DFT results

According to r2SCAN+rVV10, CsPS$_{2}$F$_{2}$ (Amm2, no. 38) has a volume of 25.6 A^3/atom.

At the PBEsol level, Li$_{3}$Cu$_{2}$P$_{2}$ (lithium copper phosphide) (R-3m, no. 166) shows a volume of 13.1 A^3/atom.

At the r2SCAN+rVV10 level, Pb3(CN2)S2 (C2/m) shows a volume of 22.1 A^3/atom.

At the r²SCAN level, calcium tellurite (Pnma, no. 62) shows a volume of 15.1 A^3/atom. Experiment gives CaTeO3 (P-1) a volume of 16.41 Å³/atom (200 K, diffraction).

According to r²SCAN, α-calcium pentafluoroaluminate has a volume of 13.1 A^3/atom. As measured, it has a volume of 13.09 Å³/atom (diffraction).

According to r²SCAN, ReGe$_{2}$ (rhenium germanide) (I4/mmm, no. 139) has a volume of 14.8 A^3/atom.

According to HSE06, Rb$_{2}$HgO$_{2}$ (rubidium mercury oxide) (I4/mmm, no. 139) has a volume of 25.0 A^3/atom. Measurements on it find a volume of 24.20 Å³/atom (diffraction).

At the PBEsol level, Bi$_{2}$HgSe$_{2}$Cl$_{4}$ (Pnnm, no. 58) shows a volume of 26.9 A^3/atom.

At the r2SCAN+rVV10 level, YTe$_{2}$Se (Cmcm, no. 63) shows a volume of 27.8 A^3/atom.

According to r2SCAN+rVV10, Ni2AlTe2 (R-3m) has a volume of 19.5 A^3/atom.

According to r²SCAN, Nb3Sb (Pm-3n) has a volume of 18.4 A^3/atom. Measurements on it find a volume of 18.24 Å³/atom (diffraction).

According to r²SCAN, YZrP (yttrium zirconium phosphide) (Pnma, no. 62) has a volume of 21.3 A^3/atom.

At the PBEsol level, MgIn$_{2}$Te$_{3}$ (magnesium indium telluride) (Immm, no. 71) shows a volume of 28.2 A^3/atom.

At the r2SCAN+rVV10 level, ScCl2 (P-3m1) shows a volume of 22.0 A^3/atom.

At the r²SCAN level, the Hf-Pd compound HfPd$_{5}$ (Cmmm, no. 65) shows a volume of 15.6 A^3/atom.

At the r²SCAN level, SrAgH$_{3}$ (strontium silver hydride) (Pm-3m, no. 221) shows a volume of 12.5 A^3/atom.

At the r²SCAN level, SrAgBi$_{2}$O$_{6}$ (strontium silver bismuth oxide) (Cmmm, no. 65) shows a volume of 15.7 A^3/atom.

At the r²SCAN level, Hf4CuGe (I422) shows a volume of 18.9 A^3/atom.

According to r²SCAN, Mg3CuAl3Si2 (P-6) has a volume of 17.1 A^3/atom.

According to r2SCAN+rVV10, CaGa3 (Cmcm) has a volume of 20.5 A^3/atom.

At the r²SCAN level, Pd$_{2}$AgH$_{2}$ (palladium silver hydride) (P-3m1, no. 164) shows a volume of 11.1 A^3/atom.

According to r2SCAN+rVV10, Li$_{2}$HgO$_{2}$ (lithium mercury oxide) (I4/mmm, no. 139) has a volume of 13.7 A^3/atom.

At the r²SCAN level, Na2TiO3 (P21/c) shows a volume of 13.3 A^3/atom.

According to PBE, LuBC (Cmcm, no. 63) has a volume of 11.9 A^3/atom.

According to r²SCAN, La$_{4}$GeC$_{4}$ (I-42d, no. 122) has a volume of 20.3 A^3/atom.

At the r²SCAN level, Eu$_{3}$MgSi$_{2}$O$_{8}$ (C2/c, no. 15) shows a volume of 12.7 A^3/atom.

According to r²SCAN, Pa3Ir (Cmcm) has a volume of 23.3 A^3/atom.

At the r²SCAN level, hieratite (KSF) shows a volume of 14.4 A^3/atom. Measurements on it find a volume of 14.47 Å³/atom (diffraction).

At the HSE06 level, MgSn2WO6 (R3m) shows a volume of 13.2 A^3/atom.

According to r²SCAN, lithium platinate (C2/m, no. 12) has a volume of 9.3 A^3/atom.

According to r²SCAN, Hf$_{3}$C (hafnium carbide) (P6$_{3}$/mmc, no. 194) has a volume of 17.8 A^3/atom.

At the r2SCAN+rVV10 level, Cs2ZrTe2S (Cmc21) shows a volume of 40.2 A^3/atom.